At the GGA-PBE level, hexagonal ordered Hf0.25Zr0.75N [P-6m2, No. 187] shows a density of states within about 0.4 eV of the Fermi energy of 0.272 states/eV per atom.
At the GGA-PBE level, orthorhombic TiSiO4 [Cmmm, No. 65] shows a CBM effective mass of 0.83 mₑ.
According to SevenNet-0 (machine-learned potential), rhombohedral BiAlO3 [R3m, No. 160] has a volume of 11.5 A^3/atom.
At the SevenNet-0 (machine-learned potential) level, tetragonal LiBeAs [P4/nmm, No. 129] (under biaxial strain of +2.25% in the (110) plane) shows a ΔE vs. the undeformed cell of 1.123 meV/atom and an average in-plane normal stress (+ tensile, − compressive) of 0.558 GPa.
According to SevenNet-0 (machine-learned potential), hexagonal CoGe [P63/mmc, No. 194] (remark: doubtful: it relaxed to a cell whose proportions differ from the given one's by over 8%) has a total energy with respect to the P213 structure of 76.77 meV/atom.
According to RPBE, tetragonal IrCo2Cu2Al10 [P4mm, No. 99] (under biaxial strain of +1% in the (001) plane) has a density of states within about 0.4 eV of the Fermi energy of 0.459 states/eV per atom, a ΔE vs. the undeformed cell of 1.565 meV/atom and an average in-plane normal stress (+ tensile, − compressive) of 1.649 GPa.
According to PBE+D3(BJ), monoclinic ordered Hf0.5Ti0.5Cl4 [P2, No. 3] has a frequency of the lowest Γ-point optical mode (negative values denote imaginary frequencies) of 41.77 cm⁻¹ and an ε∞ (isotropic average) of 3.541.
At the HSE06 level, monoclinic H4FePtO4 [P2/m, No. 10] shows a largest atomic spin magnetic moment of 3.509 μ_B.
At the GGA-PBE level, a freestanding sheet of SnSb2Te4 (remark: doubtful) shows a calculated lowest direct bandgap of 0.797 eV.
According to MACE-MPA-0 (machine-learned potential), Cd2MnZnTe4 [Cm] has a heat of formation of -0.40 eV/atom.
At the GGA-PBEsol level, monoclinic GeSiSb2O [Cc, No. 9] (-2% [001] uniaxial strain) shows a maximum first-shell O–neighbour separation r_max of 1.871 Å and a strain averaged over the two transverse directions of -0.878 %.
At the GGA-PBEsol level, tetragonal BaFCl [P4/nmm, No. 129] (-1.5% biaxial strain parallel to (100), zero out-of-plane strain) shows a static εr of 8.2.
According to SCAN, cubic Cs3ScCl6 [Fm-3m, No. 225] (using the Rb3ScCl6 cell parameters) (remark: doubtful) has a CBM effective mass of 1.71 mₑ.
According to PET-OMat-S (machine-learned potential), orthorhombic Fe3CoB2 [Fmm2, No. 42] has a volume of 8.9 A^3/atom.
According to HSE06, monoclinic ordered Ge0.5Si0.5O2 [C2, No. 5] has a calculated E_gap of 6.28 eV.
At the GGA-PBE level, luzonite Ga0.75Al0.25As [P-43m, No. 215] (at 4 gigapascals) shows a calculated E_gap of 0.86 eV. As measured, Ga0.75Al0.25As (alloy, F-43m) has a band gap of 1.81 eV (film, 300 K, direct, reflectivity).
According to LDA, MoGeSi [I4mm] (-0.75% uniaxial strain along [001]) has a volume of 13.8 A^3/atom.
At the SevenNet-l3i5 (machine-learned potential) level, tetragonal ordered W0.5Mo0.5O3 [I4/mmm, No. 139] (under biaxial strain of +0.75% in the (100) plane) shows a ΔE vs. the undeformed cell of 1.852 meV/atom and an average in-plane normal stress (+ tensile, − compressive) of 2.743 GPa.
At the r²SCAN level, YBa2NbO6 [P4/mmm] shows a volume of 15.3 A^3/atom. Measurements on YBa2NbO6 (Fm-3m) find a volume of 14.99 Å³/atom (diffraction).
At the SevenNet-l3i5 (machine-learned potential) level, AuCuSnBi [P3m1] shows a volume of 22.8 A^3/atom.
According to MACE-MPA-0 (machine-learned potential), monoclinic Zr5CN4 [C2/m, No. 12] has a shear modulus (VRH average) of 150.1 GPa, a modulus of elasticity (Hill average) of 375.0 GPa, a Poisson's ratio νH in the Hill approximation of 0.249, a longitudinal wave velocity of the polycrystalline aggregate of 7.990 km s⁻¹, a transverse sound velocity vt of the polycrystalline aggregate of 4.618 km s⁻¹ and an elastic-constant Debye temperature TD of 660.0 K.
According to GGA-PBEsol, trigonal Mn2NiO3 [P-3m1, No. 164] has a density of states within about 0.2 eV of the Fermi energy of 1.036 states/eV per atom, an electron spin polarization in an energy window around EF of -31.12 % and a largest atomic spin magnetic moment of 4.162 μ_B.
According to r²SCAN, orthorhombic HfWO5 [Pmn21, No. 31] (remark: doubtful: it includes the strain energy of another functional's geometry) has a heat of formation of -2.86 eV/atom.
At the GGA-PBE level, tetragonal Ti2Mo2CN [I-4m2, No. 119] (+2.4% biaxial strain parallel to (100), zero out-of-plane strain) shows a mean nearest-neighbour (NN) spacing of 2.039 Å, a shortest center-to-vertex distance in the N coordination polyhedron of 2.059 Å and a maximum first-shell N–neighbour separation r_max of 2.175 Å.